Simulation summary

According to GGA-PBEsol, Ga4AlAs3PSb (space group Cm) has an average volume per atom of 23 Å³ per atom. According to r2SCAN meta-GGA, HfRhSi (space group P-62m) has an average volume per atom of 16 Å³ per atom. According to GGA-PBE, cadmium(II) oxide (space group F-43m) has an average volume per atom of 17 Å³ per atom. When CdO (Fm-3m) is measured, the volume is 12.95 Å³/atom (diffraction). At the MACE-MPA-0 (machine-learned potential) level, samarium (space group R-3m) shows an average volume per atom of 34 Å³ per atom. Experiment gives it a volume of 33.12 Å³/atom (diffraction). At the PET-MAD-S 1.6 (machine-learned potential) level, Zr3NbC4 (space group R-3m) shows an average volume per atom of 13 Å³ per atom. According to DFT-LDA, Ba2RuSnO6 (space group Fm-3m) has an average volume per atom of 13 Å³ per atom. According to MACE-MPA-0 (machine-learned potential), ScCoSi (space group Pnma) has an average volume per atom of 15 Å³ per atom. At the GGA-PBE level, GeAlAsSe (space group P4/mmm) shows an average volume per atom of 20 Å³ per atom. At the DFT-LDA level, In4As2NSb (space group Pm) shows an average volume per atom of 25 Å³ per atom. At the GGA-PBEsol level, chalcopyrite magnesium germanium phosphide shows an average volume per atom of 22 Å³ per atom. At the SevenNet-l3i5+D3(BJ) (machine-learned potential) level, CuGaPCl (space group R3m) shows an average volume per atom of 20 Å³ per atom. According to Stillinger-Weber (force field), zinc telluride has an average volume per atom of 28 Å³ per atom. As measured, it has a volume of 28.22 Å³/atom (diffraction). At the PET-OMat-S (machine-learned potential) level, ordered Ga0.75Al0.25N (space group P3m1) shows an average volume per atom of 11 Å³ per atom. According to DFT-LDA, stannous sulfate (space group Pnma) has an average volume per atom of 12 Å³ per atom. As measured, it has a volume of 13.87 Å³/atom (diffraction). At the GGA-PBEsol level, ordered Sn0.75Si0.25 (space group P-4m2) shows an average volume per atom of 31 Å³ per atom. According to SevenNet-l3i5 (machine-learned potential), Sr2FeH6 (space group Fm-3m) has an average volume per atom of 12 Å³ per atom.